First-principles data

When O3Sc2 (space group R3m, #160) is calculated with MACE-MPA-0+D3(BJ) (machine-learned potential), the average volume per atom is 12.3 Å3/atom. When O3Sc2 (Ia-3) is measured, the volume is 11.89 Å³/atom (296 K, diffraction).
We ran SevenNet-l3i5 (machine-learned potential) on Al6AsN5 (space group R3, #146) and found that its enthalpy of formation is -1.04 eV/atom.
We ran r²SCAN on AlNa2NiO4 (space group P2/m, #10) (at 4 gigapascals) (remark: not the ground state) and found that its longest Ni bond length in the first coordination shell is 2.006 Å and its relative change in volume ΔV/V0 is -2.591 %.
When CaNiO2 (space group Pmmn, #59) (at 2 gigapascals) is calculated with CHGNet 0.3.0 (machine-learned potential), the average volume per atom is 11.5 Å3/atom.
We ran AM05 on Li2LuMnSe4 (space group P2/m, #10) (remark: doubtful: it includes the strain energy of another functional's geometry) and found that its enthalpy of formation is -1.17 eV/atom.
We ran revTPSS on Fe3Pt2Ni3 (space group P-4m2) and found that its net magnetization is 1.46 μB per atom.
When Bi4CdPd3Sr2 (space group P-4m2, #115) is calculated with PBEsol, the average volume per atom is 25.9 Å3/atom.
When BiLa2Te (space group Cmme, #67) is calculated with r²SCAN, the longest Te bond length in the first coordination shell is 3.304 Å.
When CdO6Pb2Se (space group Fm-3m, #225) is calculated with vdW-DF-cx, the enthalpy of formation is -0.84 eV/atom.
When Ga2O5Si (space group Pnma, #62) is calculated with HSE06, the calculated energy band gap is 5.40 eV.
When MoN6TaW4 (space group P3m1, #156) is calculated with PET-MAD-S 1.6 (machine-learned potential) (remark: without LO-TO splitting), the highest phonon wavenumber at q = 0 (without LO–TO splitting) is 783 cm-1.
When HfS3TeV (space group P3m1, #156) ((0001)-plane biaxial strain: -3%) is calculated with LDA, the net magnetization is 0.16 μB per atom.
We ran PBEsol+DMFT on Co4Fe5Ni (space group P4/m, #83) (sheared by +3% between the [100] and [001] axes) and found that its largest long-lived d-shell local moment in the paramagnetic state is 2.309 Bohr magnetons and its max. d-shell μ_inst is 2.612 Bohr magnetons.
When Cu2HPSe4 (space group P1) (on the lattice of Cu2HPS4) is calculated with r²SCAN, the calculated energy band gap is 0.84 eV.
When NaTlAu2I4 (space group I222) is calculated with LDA, the average volume per atom is 32.7 Å3/atom.
We ran HSE06 on Mo5W3 (space group Imm2, #44) and found that its average volume per atom is 15.6 Å3/atom.